First-principles data

1. Y2AlTeSeBr5 (C2): HSE06 theoretical direct band gap 3.55 eV
2. LiCu2Ge (Fm-3m, no. 225): r²SCAN α²F-weighted log-average phonon energy from r2SCAN 12.6 meV, clean-limit London penetration depth (r2SCAN) 30 nm, ξ_0 (clean limit, r2SCAN) 8496 nm, λ_ep⟨(ħω)²⟩ with the r²SCAN functional 124 meV²
3. CuBSe2 (P-4m2, no. 115): HSE06 theoretical direct band gap 1.41 eV
4. Zn3ZrSb8O17 (P1, no. 1): r2SCAN+rVV10 cell volume per atom 15 Å³/atom
5. Zr2N (P-3m1, no. 164): r²SCAN cell volume per atom 16 Å³/atom
6. MnTi2GeO6 (R3, no. 146): r2SCAN+U (remark: without scattering by spins) κ_ph,a (300 K, r2SCAN+U BTE) 2.46 W/m·K, b-axis lattice thermal conductivity κ_l at T = 300 K from Boltzmann transport theory at the r²SCAN+U level 2.46 W/m·K, κ_L along c at 300 K (r2SCAN+U, phonon BTE) 0.96 W/m·K, phonon thermal conductivity κ_ph in the direction where it is highest, from the Boltzmann equation with r2SCAN+U at 300 K 2.46 W/m·K, directionally averaged isotopically pure lattice thermal conductivity κ_lat at 300 K from the Boltzmann transport equation with r²SCAN+U 1.96 W/m·K
7. Sr6PbFe4O10Br4Cl2 (P-4m2): r2SCANh theoretical band gap E_g 2.4 eV
8. Lu4C3 (I-43d, no. 220): r2SCAN+rVV10 magnetic moment per atom 0.0 μB/atom
9. B2 HfCo (Pm-3m, no. 221): PBEsol rigidity modulus 46 GPa, Young's modulus E 124 GPa
10. Pd3Te4 (Fd-3m, no. 227): anisotropic Eliashberg theory in r2SCAN r2SCAN superconducting critical temperature from the anisotropic Eliashberg equations 0.4 K [measured: Pd1.5Te2 (alloy): superconducting temperature 2.21 K]
11. Li4Si2H (C2/m, no. 12): r²SCAN ρ(300 K) 18 μΩ-cm
12. Fe2Se3S (Pm): G0W0 from r2SCAN onset of fast impact ionization (II) by conduction electrons in one-shot GW 2.2 eV, theoretical G0W0 band gap used for the impact ionization rates 0.87 eV, hole energy at the onset of rapid impact ionization from G₀W₀ 2.7 eV, G0W0 electron lifetime at 15 eV above the CBM 0.51 fs
13. CaPt3O6 (Immm, no. 71): r²SCAN degree of cancellation of the positive thermal expansivity contribution by negative-γ phonon modes at T = 300 K (r2SCAN meta-GGA) 0.00 %, orientationally averaged coefficient of linear thermal expansion α_L at 300 K from fully quasiharmonic r²SCAN calculations 7.7 10⁻⁶/K
14. β-GaS (P63/mmc): HSE06+D3 cell volume per atom 21 Å³/atom [measured: volume 21.57 Å³/atom (diffraction)]
15. O1-cobalt(IV) oxide (P-3m1, no. 164): r2SCAN+U+rVV10 enthalpy of formation -0.8 eV per atom
16. YAlB4 (Cmmm, no. 65), (221)-oriented surface: r²SCAN work function Φ 3.9 eV